Computed values

When magnesium aluminate (R3m) is calculated with LAK, the V/N is 9.4 Å^3/atom. Experiment gives MgAl2O4 (Fd-3m) a volume of 9.42 Å³/atom (diffraction).

When calcium orthogermanate (P2_1/c) is calculated with DFT (PBEsol), the V/N is 14.1 Å^3/atom. Experiment gives Ca2GeO4 (Pnma) a volume of 14.46 Å³/atom (295 K, diffraction).

We ran PET-MAD-S 1.6 (machine-learned potential) on Ta3VS10 (Pm) (remark: doubtful: it relaxed to a cell whose proportions differ from the given one's by over 8%) and found that its shear modulus (VRH average) is 8.88 GPa, its VRH-averaged elastic modulus E is 22.86 GPa, its Poisson's ratio from the Hill-averaged bulk and shear moduli is 0.288, its polycrystalline longitudinal sound velocity is 2.785 km s⁻¹, its transverse acoustic velocity vT in polycrystalline form is 1.520 km s⁻¹ and its θD from elastic constants is 165.8 K.

When Ga4PSb3 (Pmm2) is calculated with DFT (PBEsol), the computed energy gap is 0.00 eV.

When SrAl4 (I4/mmm) (-3% uniaxial strain along [001]) is calculated with PET-MAD-S 1.6 (machine-learned potential), the E_strained − E_unstrained is 5.509 meV atom⁻¹ and the tension-positive uniaxial stress is -2.628 GPa.

We ran PBE+D3(BJ) on SnNbS2Se2 (P3m1) and found that its V/N is 22.0 Å^3/atom.

When Hf3ZrN4 (Imm2) is calculated with r2SCAN meta-GGA, the ΔEf is -1.96 eV/atom.

When a sheet of VSn3S8 (+1.5% biaxial strain in its plane) is calculated with DFT (PBE) (remark: doubtful: the cells may be in different spin or electronic states, so their differences needn't come from the stated change), the work function is 6.31 eV.

When RuCo4Si10 (C2/m) (at 8 GPa) is calculated with PET-OMat-S (machine-learned potential), the V/N is 12.6 Å^3/atom.

When LaPt (Cmcm) is calculated with DFT (PBEsol), the computed energy gap is 0.00 eV. As measured, it has a band gap of 0 eV (a metal, no gap).

We ran SevenNet-l3i5 (machine-learned potential) on manganese bismuth (Cmcm) and found that its V/N is 23.3 Å^3/atom. Experiment gives MnBi (P63/mmc) a volume of 24.50 Å³/atom (diffraction).

When L12 MnPt3 is calculated with DFT-LDA, the total magnetic moment per atom is 1.03 μB/atom. Experiment gives it a saturation moment per atom of 1.03 μB (Cu3Au type, 77 K).